Simulation summary

Within PET-OMAD-S (machine-learned potential), ordered AlAs0.25Sb0.75 (I-42m, tetragonal) ((001) biaxial strain, ε = -2.4%) is found to have a volume per atom of 27 A^3/atom.

PtRh3CuAl3 (P4mm, tetragonal) was studied in PBE, where its volume per atom equals 14 A^3/atom.

Experimentally, unstrained CoB (Pnma) has a volume of 7.86 Å³/atom (diffraction). Within PBEsol, CoB (Pnma) (-1.2% uniaxial strain along [100]) is found to have a volume per atom of 8 A^3/atom.

Within SevenNet-0 (machine-learned potential), CoPtNi2Si4 (Pm, monoclinic) (-0.8% [100] uniaxial strain) is found to have a volume per atom of 13 A^3/atom.

Within PET-OMat-S (machine-learned potential), L11 PtPd (R-3m) is found to have a volume per atom of 15 A^3/atom.

Within PBEsol, ordered Sn0.75Si0.25 (P3m1, trigonal) is found to have a volume per atom of 31 A^3/atom.

HfCoSi (F-43m) was studied in PET-OMat-S (machine-learned potential), where its volume per atom equals 16 A^3/atom.

ordered SnPbSe0.5Te1.5 (Pm, monoclinic) was studied in rev-vdW-DF2, where its volume per atom equals 32 A^3/atom.

When GeTe (Fm-3m) is measured, the volume is 26.81 Å³/atom (diffraction). Within PBE, cubic GeTe (Fm-3m, cubic) is found to have a volume per atom of 27 A^3/atom.

Experiment gives CdTe (F-43m) a volume of 34.01 Å³/atom (diffraction). Within PBE, wurtzite CdTe (P6_3mc, hexagonal) is found to have a volume per atom of 37 A^3/atom.

In experiments on TiS2 (C2/m) at ambient pressure, the volume is 39.12 Å³/atom (diffraction). TiS2 (P42/nmc) (at 4 GPa) was studied in PET-MAD-S 1.6 (machine-learned potential), where its volume per atom equals 18 A^3/atom.

In experiments on AlSb (F-43m), the volume is 28.86 Å³/atom (diffraction). wurtzite AlSb (P63mc) was studied in PBE, where its volume per atom equals 30 A^3/atom.

Bi2Te (P-3m1) was studied in PET-OMat-S (machine-learned potential), where its volume per atom equals 36 A^3/atom.

Measurements on NiFe (P4/mmm) at ambient pressure find a volume of 11.49 Å³/atom (diffraction). L10 NiFe (P4/mmm, tetragonal) (10 GPa) was studied in PET-OMat-S (machine-learned potential), where its volume per atom equals 10 A^3/atom.

Within r2SCAN, KBiGe2O6 (I-42m, tetragonal) is found to have a volume per atom of 11 A^3/atom.

When unstrained TaPbSe2 (P-6m2) is measured, the volume is 23.96 Å³/atom (diffraction). Within PBEsol, TaPbSe2 (P-6m2) (-2% uniaxial strain along [11-20]) is found to have a volume per atom of 23 A^3/atom.

Within PBEsol, Ta2NbCo9 (P-3m1, trigonal) (+1.5% [11-20] uniaxial strain) is found to have a volume per atom of 12 A^3/atom.

Within optB88-vdW, MoReS4 (P-6m2) (at 2 GPa) is found to have a volume per atom of 18 A^3/atom.

ordered Na0.5Li0.5I3O8 (P-4, tetragonal) ((100) biaxial strain, ε = +1.6%) was studied in PET-OMat-S (machine-learned potential) (remark: doubtful: the cells may differ in a second way, such as a distortion that only some of them made, so their differences needn't come from the stated change), where its volume per atom equals 17 A^3/atom.

Experimentally, unstrained BaMg2Bi2 (P-3m1) has a volume of 33.63 Å³/atom (diffraction). BaMg2Bi2 (P-3m1, trigonal) ((0001) biaxial strain, ε = +1.5%) was studied in PBE, where its volume per atom equals 36 A^3/atom.

TaSiC2 (P6_3mc, hexagonal) was studied in PBE, where its volume per atom equals 12 A^3/atom.

Within PBE, FeBC (P63mc) is found to have a volume per atom of 8 A^3/atom.

IrAg2Ni (Pmm2, orthorhombic) (12 GPa) was studied in PET-OMat-S (machine-learned potential), where its volume per atom equals 14 A^3/atom.

Within PBE+D3(BJ), ScVTe4 (P-6m2) is found to have a volume per atom of 26 A^3/atom.

GeSiO4 (P-421m) (+2% biaxial strain in the (001) plane) was studied in CHGNet 0.3.0 (machine-learned potential), where its volume per atom equals 9 A^3/atom.

ordered Sn0.25Si0.75 (R3m, rhombohedral) (-1.5% [0001] uniaxial strain) was studied in PBE, where its volume per atom equals 24 A^3/atom.

Within PBEsol, CrFeTe2 (P-3m1, trigonal) is found to have a volume per atom of 18 A^3/atom.

As measured, unstrained Lu2Si2O7 (C2/m) has a volume of 12.51 Å³/atom (293 K, diffraction). Lu2Si2O7 (Fd-3m, cubic) (+0.5% [110] uniaxial strain) was studied in r2SCAN, where its volume per atom equals 10 A^3/atom.

Within PBE, ordered AlAs0.5Sb0.5 (P3m1, trigonal) is found to have a volume per atom of 27 A^3/atom.

Within LDA, MgZn2S3 (P3m1) is found to have a volume per atom of 20 A^3/atom.

Measurements on SrH2 (Pnma) find a volume of 14.93 Å³/atom (293 K, diffraction). Within PBE, SrH2 (Fm-3m, cubic) is found to have a volume per atom of 17 A^3/atom.

Within SevenNet-l3i5 (machine-learned potential), ordered Si0.5Sn0.5 (P6_3/mmc, hexagonal) is found to have a volume per atom of 23 A^3/atom.